Task: estimate the BLYP result for CaSnO3 in R-3 (remark: doubtful: it includes the strain energy of another functional's geometry).
Answer: formation energy -2.22 eV/atom

Task: estimate the PET-OMat-S (machine-learned potential) result for the (11-20) facet of BaMgAuZn in R3m (4.7 Å film).
Answer: surface energy 0.51 J/m2

Task: estimate the r²SCAN result for a neutral interstitial oxygen atom in Ba2Au3 in R-3m (35-atom cell).
Answer: largest shift of a host atom 0.436 Å

Q: What does vdW-DF-C09 give for the (001) surface of LiInSi2O6 in C2/c (5.1 Å film) (remark: doubtful: it includes the strain energy of another functional's geometry)?
A: The surface energy is 1.65 J/m2.

Task: estimate the HSE result for CsKMoOF5 in Imm2.
Answer: mean distance from K to its 12 nearest neighbours 3.254 Å

Task: estimate the r²SCAN result for IrRh in Pmmn.
Answer: lattice constant a 2.699 Å, lattice constant b 3.823 Å and lattice constant c 5.406 Å

Task: estimate the r²SCAN result for Ru2Rh3Pt2 in C2/m.
Answer: mean distance from Ru to its 12 nearest neighbours 2.700 Å

Q: What does HSE03 give for the (001) facet of Sr4Ag in I4/m (8.1 Å film)?
A: The computed band gap is 0.00 eV.

Task: estimate the rev-vdW-DF2 result for the (110) facet of BaSiF6 in Fm-3m (12.1 Å film).
Answer: surface energy 0.54 J/m2

Q: What does HSE give for a neutral selenium vacancy defect (3-fold site) in Ga2SSe2 in Cm (30-atom cell, from the pure elements) (remark: doubtful: it includes the strain energy of another functional's geometry)?
A: The formation energy is 3.13 eV.

Task: estimate the GGA-PBEsol result for CaScPt2Ga2 in P-3m1.
Answer: bulk modulus 85 GPa

Task: estimate the r2SCAN+rVV10 result for a cobalt dopant on a platinum site (next to 4 Mg and 8 Pt) in MgPt6Bi in P4/mmm (1 in 24).
Answer: substitution energy 0.34 eV

Q: What does r²SCAN give for a silicon dopant on an antimony site in Ga5AlP4Sb2 in Pmm2 (1 in 8)?
A: The computed widest gap near the Fermi level is 0.607 eV and the computed gap between filled and empty levels is 0.000 eV.

Task: estimate the GGA-PBEsol result for the (110) facet of ScTiCo2 in P4/mmm (6.3 Å film).
Answer: surface energy 1.94 J/m2

Task: estimate the optB86b-vdW result for the (11-20) surface of TiCoSi4 in R-3m (3.6 Å film).
Answer: density of states within about 0.2 eV of the Fermi level 0.540 states/eV per atom

Q: What does PBEsol+DMFT give for a tantalum dopant on a zirconium site in ZrV2Ga4 in I4/mmm (1 in 4)?
A: The largest lasting moment of a d shell in the paramagnet is 0.266 μB and the largest instantaneous moment of a d shell is 1.905 μB.

Task: estimate the r²SCAN result for a neutral copper vacancy defect in LaCu4Al8 in Immm (26-atom cell).
Answer: density of states within about 0.4 eV of the Fermi level 0.269 states/eV per atom

Task: estimate the GGA-PBEsol result for a gallium dopant on a tantalum site in double perovskite Sr2AlTaO6 in Fm-3m (1 in 4) (remark: doubtful: the moment doesn't fit the electron count, so bands are partly filled on this k-mesh).
Answer: net spin moment of the cell 1.215 μB and largest spin moment on one atom 0.100 μB

Task: estimate the r²SCAN result for Cd substituting for Sn in Y3SnC in Pm-3m (1 in 8).
Answer: substitution energy 1.04 eV

Q: What does TASK give for neutral antisite zinc on the cadmium sublattice in ordered Mg0.25Cd0.25Zn0.5O in I-42m (32-atom cell)?
A: The computed widest gap near the Fermi level is 2.321 eV and the computed gap between filled and empty levels is 2.321 eV.

Q: What does HSEsol+SOC give for the (010) surface of LaNbO4 in P2/c (17.0 Å film)?
A: The computed smallest direct gap is 5.094 eV.
Experiment gives LaNbO4 (C2/c) an optical gap of 4.35 eV (from a fit that allows for excitons, at an unstated temperature, by diffuse reflectance, on a powder).

Task: estimate the r²SCAN result for Pd3Pt3AlIn in C2/m.
Answer: formation energy -0.55 eV/atom

Task: estimate the PET-OMAD-S (machine-learned potential) result for Ti5Re2Mo in Pmm2.
Answer: formation energy -0.21 eV/atom

Task: estimate the TASK result for the (110) facet of CrAl in Imma (6.1 Å film) (remark: doubtful).
Answer: net magnetic moment 1.02 μB/atom